Within DFT-LDA, ScZnTlC2 (P-4m2, no. 115) (at 5 GPa) is found to have a volume of 14.9 Å3/atom.
YScTa2O8 (P2, no. 3) (-0.8% uniaxial strain along [010]) was studied in GGA-PBEsol, where its first-shell Y bond distance (max.) equals 2.328 Å and its average transverse strain equals 0.158 %.
W3MoSe8 (Imm2) (-2.25% biaxial strain in the (010) plane, other dimensions held) was studied in GFN1-xTB (tight binding), where its calculated lowest direct band-gap energy E_dir equals 1.283 eV.
Within r²SCAN, PbHgSTe (P3m1, no. 156) is found to have a calculated lowest direct band-gap energy E_dir of 0.470 eV.
Within DFT-LDA, titanium monosilicide (Cmmm, no. 65) (+3% biaxial strain in the (001) plane, other dimensions held) is found to have a density of states within about 0.2 eV of the Fermi energy of 0.611 states/eV per atom, an E_strained − E_unstrained of 21.93 meV per atom and a mean biaxial stress (tension positive) of 8.127 GPa.
Within GGA-PBE, cubic gallium mononitride (+3% biaxial strain in the (110) plane, other dimensions held) is found to have an average electron effective mass of 0.13 m₀. In the lab, unstrained GaN (zincblende, F-43m) shows an electron mass of 0.15 m_e.
ZrSiC2 (Cm, no. 8) (at 1.5 GPa) was studied in GGA-PBE, where its volume equals 12.2 Å3/atom.
Within revPBE, Cu2TlSe2 (I4/mmm, no. 139) is found to have a density of states within about 0.2 eV of the Fermi energy of 0.568 states/eV per atom.
Within GGA-PBE, Mn2Co4SnSb (R-3m, no. 166) (remark: doubtful) is found to have a density of states within about 0.2 eV of the Fermi energy of 0.251 states/eV per atom and a DOS spin polarization near EF of 86.30 %.
Cu4InBi (P-6m2, no. 187) (at 12 GPa) was studied in PET-OMat-S (machine-learned potential), where its volume equals 15.2 Å3/atom.
Hf8Al4CN3 (P-3m1, no. 164) was studied in SevenNet-l3i5 (machine-learned potential), where its min. optical phonon freq. at Γ (imag. as negative) equals 29.41 cm^-1.
CdMnSe2 (Pm) (+1% biaxial strain in the (100) plane) was studied in PBE0, where its magnetic moment equals 0.00 Bohr magnetons per atom.
Within HSE, ordered Cd0.8Hg0.2Se (I-4m2, no. 119) (+2% biaxial strain in the (100) plane) is found to have a calculated Eg of 0.96 eV.
Within r²SCAN, Fe3CoMn3 (Cm, no. 8) (+0.5% biaxial strain in the (100) plane) (remark: doubtful) is found to have a density of states within about 0.2 eV of the Fermi energy of 1.476 states/eV per atom, an E_strained − E_unstrained of 0.699 meV per atom and a mean biaxial stress (tension positive) of 2.176 GPa.
Within GGA-PBEsol, beryllium (P63/mmc, no. 194) (-0.8% biaxial strain in the (0001) plane) (remark: without LO-TO splitting) is found to have a highest-frequency Γ mode without LO–TO splitting of 710 cm^-1.
ScB5N6 (R32) was studied in PBE+D3(BJ) (remark: doubtful), where its mh* (harmonic average over directions) equals 2.674 m₀.
GaAlS3 (Cm, no. 8) was studied in HSE06@PBE, where its calculated lowest direct band-gap energy E_dir equals 2.345 eV.
Within PBE+D3(BJ), Ba2OS (R-3m, no. 166) (-1% biaxial strain in the (0001) plane) is found to have an E_strained − E_unstrained of 1.658 meV per atom and a mean biaxial stress (tension positive) of -1.003 GPa.
Within GGA-PBE, ordered Ti0.5Hf0.5N (P3m1, no. 156) (on the lattice of TiMoN2) is found to have an average nearest-neighbour interatomic distance of 1.955 Å and an average nearest-neighbor distance at the 4-coordinate Hf site of 2.075 Å.
Within SCAN, ordered Sn0.5Ge0.5Te (P21/m, no. 11) (remark: doubtful: it includes the strain energy of another functional's geometry) is found to have a formation enthalpy of -0.10 eV/atom.
Within GGA-PBE, LiAgH2O2 (Pm, no. 6) (remark: doubtful: it includes the strain energy of another functional's geometry) is found to have a formation enthalpy of -0.92 eV/atom.
SnGe3Si8 (P3m1, no. 156) was studied in GFN1-xTB (tight binding), where its min. optical phonon freq. at Γ (imag. as negative) equals 33.86 cm^-1.
zirconium(III) nitride (P63/mmc, no. 194) (+2.25% biaxial strain in the (10-10) plane) was studied in GGA-PBE, where its volume equals 12.5 Å3/atom. Experiment gives unstrained ZrN (Fm-3m) a volume of 11.99 Å³/atom (diffraction).
Cd5S4Se (R3m) was studied in vdW-DF-C09, where its mh* (harmonic average over directions) equals 0.325 m₀.
Within GGA-PBE, Ge5Sn7 (P3m1, no. 156) is found to have a min. optical phonon freq. at Γ (imag. as negative) of 25.60 cm^-1.
Within r²SCAN+rVV10, Sn3S2Se4 (C2/m, no. 12) (C2/m order with 33% unlike pairs) (remark: doubtful: it includes the strain energy of another functional's geometry) is found to have a formation enthalpy of -0.47 eV/atom.
SrFeCO2 (P4/mmm, no. 123) (-0.75% uniaxial strain along [001]) was studied in RPBE, where its volume equals 12.4 Å3/atom.
half-Heusler YNiBi (+3% biaxial strain in the (001) plane) was studied in PET-OMAD-S (machine-learned potential), where its volume equals 22.8 Å3/atom.
SnWO5 (I4mm, no. 107) was studied in GGA-PBE (remark: doubtful), where its mh* (harmonic average over directions) equals 1.558 m₀.
Ga4P3N (Cm, no. 8) (-1.2% biaxial strain in the (010) plane) was studied in GGA-PBE, where its volume equals 18.1 Å3/atom.
AlBN2 (Pm, no. 6) (-1.2% biaxial strain in the (001) plane) was studied in rev-vdW-DF2, where its cell length a equals 3.098 Å, its b-axis length equals 2.761 Å, its cell length c equals 4.459 Å, its ρ equals 2.919 g/cc, its average nearest-neighbour interatomic distance equals 1.531 Å and its shortest B–X distance (X in the first shell) equals 1.375 Å.
Within PET-OMat-S (machine-learned potential), W3MoGe2Si6 (C2/m, no. 12) (-2% biaxial strain in the (100) plane) is found to have an E_strained − E_unstrained of 16.17 meV per atom and a mean biaxial stress (tension positive) of -9.602 GPa.